Calculated properties

Be2Cd2HgSe5 (space group P3m1) was studied in GGA-PBE, where its atomic volume equals 24.7 A^3/atom.
rhombohedral BaTiO3 (space group R3m) (+2% biaxial strain in the (0001) plane) was studied in WC, where its atomic volume equals 13.2 A^3/atom. Experiment gives unstrained BaTiO3 (R3m) a volume of 12.85 Å³/atom (diffraction).